Simulation summary

compound & symmetry & theory & shear modulus [GPa] & Young's modulus [GPa] & Poisson ratio & density [g/cm³] & hydrostatic bulk modulus [GPa] & universal anisotropy index & expt. \\
\hline
Zr2PtGa2 & P4/mbm & r2SCAN & 75.8 & 195 & 0.29 & 9.63 & 150 & 1.2 & - \\
W₂CoLi₂O₈ & P1̄ & r2SCAN+U & 62.1 & 159 & 0.28 & 6.95 & 118 & 0.34 & - \\
Ta2MnB2 & P4/mbm & r2SCAN & 205 & 485 & 0.18 & 13 & 257 & 0.16 & - \\
K₂Pt(H₂O₂)(CN)₄ & C2/c & r2SCAN & 8.0 & 21.1 & 0.31 & 2.89 & 16.6 & 0.89 & - \\
Sr5V2N6 & C2/c & r2SCAN & 38.9 & 101 & 0.30 & 4.59 & 84.0 & 0.51 & - \\
4H-AlN & - & r2SCAN & 133 & 329 & 0.24 & 3.27 & 210 & 0.11 & AlN (hexagonal, P63mc): Poisson's ratio 0.25 (ceramic); AlN (wurtzite, P63mc): shear modulus 154 GPa (single crystal, indentation), Young's modulus 300 GPa (ceramic), density 3.3 g/cm³ (298 K), bulk modulus 207.9 GPa \\
IrCoCaP₂ & I4̄m2 & r2SCAN & 78.5 & 193 & 0.23 & 7.74 & 115 & 0.28 & - \\
NiYLa & P2₁/m & r2SCAN & 18.9 & 48.7 & 0.29 & 5.89 & 36.3 & 1.8 & - \\